Simulation summary

With GGA-PBEsol, we obtain for B2 CoZr (space group Pm-3m) (remark: not the ground state) a formation enthalpy of -0.31 eV per atom. As measured, it has a formation enthalpy of -71.6 kJ/mol, or -0.371 eV/atom (298 K, direct synthesis calorimetry).